DFT results

trigonal CsLiZnO2 (P3m1) | PET-OMAD-S (machine-learned potential) | incompressibility: 71 GPa
tetragonal Pt3Ni2Ag (P4/mmm) | r2SCAN (remark: doubtful) | incompressibility: 203 GPa
La4PdPtSi6 (C2) | MACE-MPA-0 (machine-learned potential) | incompressibility: 88 GPa
Y3Hf2ZrP6 (C2/m) | PBEsol | incompressibility: 120 GPa
hexagonal NbW3CN3 (P-6m2) | PBEsol | incompressibility: 392 GPa
Ni2CuSi (I4/mmm) | PBEsol | incompressibility: 219 GPa
tetragonal Zn2GaPN4 (I-4) | LDA | incompressibility: 207 GPa
tetragonal TaRh2Al (P4/mmm) | r2SCAN | incompressibility: 237 GPa
monoclinic Sr2Zn2In2Cd3Ga (C2) | PBEsol | incompressibility: 49 GPa
rhombohedral ZnCd4S2Te3 (R3m) | PBEsol | incompressibility: 49 GPa
NaCl-type sodium hydride | LDA | incompressibility: 28 GPa [measured: bulk modulus = 19.4 GPa (powder, high-pressure X-ray diffraction)]
tetragonal RbKLi2Te2 (P4mm) | GAM | incompressibility: 17 GPa
tetragonal Sc2Pt2Ni2ZnIn (P-4m2) | HSE06 | incompressibility: 142 GPa
triclinic Na2CdZn3AlGaTe8 (P1) | PBEsol | incompressibility: 36 GPa
tetragonal Sc4IrAg3 (P4/mmm) | PBEsol | incompressibility: 105 GPa
CuAu2In (P4/mmm) | PET-OMAD-S (machine-learned potential) | incompressibility: 124 GPa